r2SCAN meta-GGA gives NbTaN in Cm (ε_[100] = -0.8%, uniaxial) a D(E) averaged from about 0.2 eV below to about 0.2 eV above E_F of 0.347 states/eV per atom, an energy difference ΔE with respect to the unstrained lattice of 1.018 meV/atom and an applied uniaxial stress (σ > 0 for tension) of -2.809 GPa.

r2SCAN+D4 gives Cs2LiInI6 in P4/mmm (remark: doubtful) a D(E) averaged from about 0.2 eV below to about 0.2 eV above E_F of 0.096 states/eV per atom.

DFT (PBEsol) predicts that palladium monosilicide in Pnma (cell parameters taken from PdGe) has a D(E) averaged from about 0.2 eV below to about 0.2 eV above E_F of 0.259 states/eV per atom.

DFT-LDA predicts that NbTi3ZrN5 in I4mm (+3% biaxial strain parallel to (001)) has a D(E) averaged from about 0.2 eV below to about 0.2 eV above E_F of 0.477 states/eV per atom.

WC gives VNiLa2O6 in P4/mmm a D(E) averaged from about 0.2 eV below to about 0.2 eV above E_F of 0.374 states/eV per atom, a near-E_F spin polarization of 51.53 % and a largest on-site spin moment of 0.883 μB.

Experiment gives Fe0.5Ni0.5 (alloy, Fm-3m) an ordered moment of 2.6 μB (for Fe, neutron diffraction and magnetometry). r2SCAN meta-GGA gives NiFe in R-3m a D(E) averaged from about 0.2 eV below to about 0.2 eV above E_F of 0.823 states/eV per atom, an average Fermi velocity of 3.870 10⁵ m/s, a near-E_F spin polarization of -67.80 % and a largest on-site spin moment of 2.819 μB.

DFT (PBEsol) gives CoFe in P-6m2 (+2% uniaxial strain along [0001], other dimensions held) (remark: doubtful) a D(E) averaged from about 0.2 eV below to about 0.2 eV above E_F of 1.796 states/eV per atom, an average Fermi velocity of 2.525 10⁵ m/s, an energy difference ΔE with respect to the unstrained lattice of 7.101 meV/atom and an applied uniaxial stress (σ > 0 for tension) of 11.04 GPa.

DFT (PBE) gives CsCl-type PdAl (ε_[110] = -1.6%, uniaxial) a D(E) averaged from about 0.2 eV below to about 0.2 eV above E_F of 0.325 states/eV per atom, an energy difference ΔE with respect to the unstrained lattice of 1.291 meV/atom and an applied uniaxial stress (σ > 0 for tension) of -2.006 GPa.

WC gives NiCo2Si6 in P-3m1 a D(E) averaged from about 0.2 eV below to about 0.2 eV above E_F of 0.220 states/eV per atom.

r2SCAN meta-GGA predicts that SnW2S6 in P3m1 has a D(E) averaged from about 0.2 eV below to about 0.2 eV above E_F of 0.037 states/eV per atom.

DFT (PBEsol) predicts that CuSn4 in Ccce (-3% biaxial strain in the (010) plane) (remark: doubtful) has a D(E) averaged from about 0.2 eV below to about 0.2 eV above E_F of 0.419 states/eV per atom and an energy difference ΔE with respect to the unstrained lattice of 21.12 meV/atom.

DFT (PBEsol) predicts that V3P2Se3 in P-62m has a D(E) averaged from about 0.2 eV below to about 0.2 eV above E_F of 0.811 states/eV per atom, a near-E_F spin polarization of 17.32 % and a largest on-site spin moment of 0.628 μB.

DFT (PBEsol) gives Sc2Al in P63/mmc a D(E) averaged from about 0.2 eV below to about 0.2 eV above E_F of 1.311 states/eV per atom.

r2SCAN meta-GGA gives ordered Sn0.5Ge0.5Pb3 in P-42m (+1.5% biaxial strain parallel to (001)) a D(E) averaged from about 0.2 eV below to about 0.2 eV above E_F of 0.223 states/eV per atom, an energy difference ΔE with respect to the unstrained lattice of 1.907 meV/atom and an average in-plane stress (tensile positive) of 0.510 GPa.

When NiAl (Pm-3m) is measured, the shear modulus is 70 GPa (single crystal, aggregate average of measured single-crystal constants), the Young's modulus is 195 GPa (single crystal, scanning acoustic microscopy and depth-sensing indentation), the C11 is 204.6 GPa (single crystal) and the C12 is 135.4 GPa (single crystal). DFT (PBE) predicts that B2 nickel monoaluminide has a D(E) averaged from about 0.2 eV below to about 0.2 eV above E_F of 0.433 states/eV per atom, an average Fermi velocity of 7.114 10⁵ m/s, a Hill-averaged shear modulus G_H of 71.87 GPa, a VRH-averaged elastic modulus E of 186.9 GPa, a C11 of 201.0 GPa and a C12 of 133.5 GPa.

DFT (PBEsol) gives Ir2PtTiSi4 in Pm (ε_[001] = +1.5%, uniaxial) a D(E) averaged from about 0.2 eV below to about 0.2 eV above E_F of 0.441 states/eV per atom, an energy difference ΔE with respect to the unstrained lattice of 1.653 meV/atom and an applied uniaxial stress (σ > 0 for tension) of 2.242 GPa.

r2SCAN meta-GGA gives V6CoNi in Pm-3 a D(E) averaged from about 0.2 eV below to about 0.2 eV above E_F of 1.013 states/eV per atom.

DFT (PBE) gives NbZrGe2 in Immm a D(E) averaged from about 0.2 eV below to about 0.2 eV above E_F of 0.458 states/eV per atom and an average Fermi velocity of 5.717 10⁵ m/s.

PBE+D3(BJ) predicts that GeSnPSb in R3m has a D(E) averaged from about 0.2 eV below to about 0.2 eV above E_F of 0.273 states/eV per atom and an average Fermi velocity of 5.491 10⁵ m/s.

DFT-LDA gives Bi2Sn3 in Pn-3m (remark: doubtful) a D(E) averaged from about 0.2 eV below to about 0.2 eV above E_F of 0.312 states/eV per atom.

DFT (PBE) gives AlCd2Ru in Pm a D(E) averaged from about 0.2 eV below to about 0.2 eV above E_F of 0.686 states/eV per atom.

DFT (PBE) gives Al3TaTi2 in Pmmm a D(E) averaged from about 0.2 eV below to about 0.2 eV above E_F of 0.634 states/eV per atom.

DFT (PBEsol) gives NbO2 in I41/amd (at 6 GPa) a D(E) averaged from about 0.2 eV below to about 0.2 eV above E_F of 0.229 states/eV per atom and a relative enthalpy ΔH (vs. fluorite phase) of -130.8 meV/atom.

PW91 gives fluorite-type nickel disilicide a D(E) averaged from about 0.2 eV below to about 0.2 eV above E_F of 0.305 states/eV per atom and an average Fermi velocity of 6.907 10⁵ m/s.

r2SCAN meta-GGA predicts that TaSiC2 in P63mc has a D(E) averaged from about 0.2 eV below to about 0.2 eV above E_F of 0.334 states/eV per atom.

DFT (PBE) gives delta-titanium nitride (ε_[001] = +1.6%, uniaxial) a D(E) averaged from about 0.2 eV below to about 0.2 eV above E_F of 0.431 states/eV per atom, an average Fermi velocity of 6.928 10⁵ m/s, an energy difference ΔE with respect to the unstrained lattice of 4.029 meV/atom and an applied uniaxial stress (σ > 0 for tension) of 8.029 GPa.

PW91 gives fluorite-type cobalt disilicide in Fm-3m (at p = 6 GPa) a D(E) averaged from about 0.2 eV below to about 0.2 eV above E_F of 0.338 states/eV per atom and an average Fermi velocity of 7.581 10⁵ m/s.

In experiments on unstrained FeAl (Pm-3m), the ordered moment is 0 μB (for Fe). DFT (PBE) predicts that B2 iron monoaluminide (ε_[001] = +1%, uniaxial) has a D(E) averaged from about 0.2 eV below to about 0.2 eV above E_F of 1.106 states/eV per atom, an average Fermi velocity of 3.032 10⁵ m/s, a near-E_F spin polarization of -78.20 %, a largest on-site spin moment of 0.820 μB, an energy difference ΔE with respect to the unstrained lattice of 0.634 meV/atom and an applied uniaxial stress (σ > 0 for tension) of 1.491 GPa.

DFT (PBE) predicts that NiHfGe2Si2 in C2 (cell parameters taken from TiNiGe2Si2) has a D(E) averaged from about 0.2 eV below to about 0.2 eV above E_F of 0.503 states/eV per atom.

revPBE predicts that CuIn in R-3m has a D(E) averaged from about 0.2 eV below to about 0.2 eV above E_F of 0.365 states/eV per atom and an average Fermi velocity of 11.98 10⁵ m/s.

r2SCAN meta-GGA gives CoFe2Ni in I4/mmm a D(E) averaged from about 0.2 eV below to about 0.2 eV above E_F of 0.924 states/eV per atom, an average Fermi velocity of 3.219 10⁵ m/s, a near-E_F spin polarization of -71.94 % and a largest on-site spin moment of 2.832 μB.

DFT (PBEsol) gives rutile molybdenum dioxide in P42/mnm a D(E) averaged from about 0.2 eV below to about 0.2 eV above E_F of 0.326 states/eV per atom.